Within rev-vdW-DF2, MnCl2 in C2/m, #12 (under biaxial strain of -3% in the (001) plane) is found to have an a-axis length of 6.117 angstrom, a unit cell dimension b of 3.539 angstrom, a cell length c of 6.279 angstrom, a ρ of 3.254 g/cm3, an average nearest-neighbor distance of 2.499 angstrom and a d_min(Cl–first shell) of 2.499 angstrom. Experimentally, unstrained MnCl2 (scacchite, R-3m) has a density of 2.977 g/cm³ (given as specific gravity).
In2Ga3AlAs6 in Cm, #8 (uniaxial [100] strain of -2%) was studied in DFT-PBEsol, where its a-axis length equals 13.35 angstrom, its unit cell dimension b equals 4.114 angstrom, its cell length c equals 11.67 angstrom, its ρ equals 5.227 g/cm3, its average nearest-neighbor distance equals 2.463 angstrom and its d_min(As–first shell) equals 2.413 angstrom.
Ce2ZrO6 in P-3m1, #164 (under biaxial strain of +0.8% in the (0001) plane) was studied in DFT-PBE, where its a-axis length equals 3.831 angstrom, its cell length c equals 9.110 angstrom, its ρ equals 6.704 g/cm3, its average nearest-neighbor distance equals 2.265 angstrom, its d_min(O–first shell) equals 2.144 angstrom and its longest O bond length in the first coordination shell equals 2.735 angstrom.
WS2 in P63/mmc, #194 (uniaxial [1-100] strain of -1.5%) was studied in PBE+D3(BJ), where its a-axis length equals 3.121 angstrom, its cell length c equals 12.15 angstrom, its ρ equals 7.960 g/cm3, its average nearest-neighbor distance equals 2.396 angstrom, its d_min(W–first shell) equals 2.396 angstrom and its longest W bond length in the first coordination shell equals 2.408 angstrom. When unstrained WS2 (tungstenite, P63/mmc) is measured, a = 3.154, c = 12.362 Å. When unstrained WS2 (tungstenite, hexagonal, P63/mmc) is measured, the density is 7.5 g/cm³ (283 K).
anti-NiAs-type NbN (uniaxial [0001] strain of -1%) was studied in DFT-PBE, where its a-axis length equals 2.988 angstrom, its cell length c equals 5.508 angstrom, its ρ equals 8.334 g/cm3, its average nearest-neighbor distance equals 2.208 angstrom, its d_min(N–first shell) equals 2.208 angstrom and its longest N bond length in the first coordination shell equals 2.208 angstrom. Experimentally, unstrained NbN (cubic, Fm-3m) has a density of 8.47 g/cm³ (298 K). Experimentally, unstrained NbN (δ', anti-NiAs type, P63/mmc) has a = 2.968, c = 5.549 Å (298 K).
InGa3Al2P6 in R3, #146 (uniaxial [1-100] strain of -1%) was studied in DFT-PBEsol, where its a-axis length equals 6.693 angstrom, its cell length c equals 19.27 angstrom, its ρ equals 3.732 g/cm3, its average nearest-neighbor distance equals 2.366 angstrom, its d_min(Ga–first shell) equals 2.357 angstrom and its longest Ga bond length in the first coordination shell equals 2.389 angstrom.
Within DFT-PBEsol, MnFe in P4/mmm, #123 (remark: doubtful) is found to have an a-axis length of 2.433 angstrom, a cell length c of 3.444 angstrom, a ρ of 9.023 g/cm3 and an average nearest-neighbor distance of 2.433 angstrom.
Within DFT (r2SCAN), HfTi4C2N3 in R3m, #160 (under biaxial strain of +1% in the (0001) plane) is found to have an a-axis length of 3.108 angstrom, a cell length c of 37.27 angstrom, a ρ of 6.967 g/cm3, an average nearest-neighbor distance of 2.165 angstrom, a d_min(Ti–first shell) of 2.136 angstrom and a longest Ti bond length in the first coordination shell of 2.202 angstrom.
K2PbSiTe4 in C2/m, #12 (under biaxial strain of +0.75% in the (001) plane) was studied in DFT-PBE, where its a-axis length equals 16.96 angstrom, its unit cell dimension b equals 4.247 angstrom, its cell length c equals 7.860 angstrom, its ρ equals 4.938 g/cm3, its average nearest-neighbor distance equals 3.052 angstrom and its d_min(Te–first shell) equals 2.782 angstrom.
MgLa2Ge2 in P4/mbm, #127 (uniaxial [110] strain of -2%) was studied in DFT-PBEsol, where its a-axis length equals 7.446 angstrom, its cell length c equals 4.490 angstrom, its ρ equals 5.970 g/cm3, its average nearest-neighbor distance equals 2.839 angstrom, its d_min(La–first shell) equals 3.075 angstrom and its longest La bond length in the first coordination shell equals 3.891 angstrom. Measurements on unstrained MgLa2Ge2 (P4/mbm) find a = 7.591, c = 4.486 Å (powder X-ray diffraction).
LuCo2P2 in I4/mmm, #139 was studied in DFT-PBE, where its a-axis length equals 3.836 angstrom and its cell length c equals 18.36 angstrom.
Within DFT-PBE, SnGeSi10 in Cm (-1.2% biaxial strain in the (010) plane) is found to have an a-axis length of 20.30 angstrom, a unit cell dimension b of 3.972 angstrom, a cell length c of 6.756 angstrom, a ρ of 3.055 g/cm3, an average nearest-neighbor distance of 2.362 angstrom and a d_min(Sn–first shell) of 2.516 angstrom.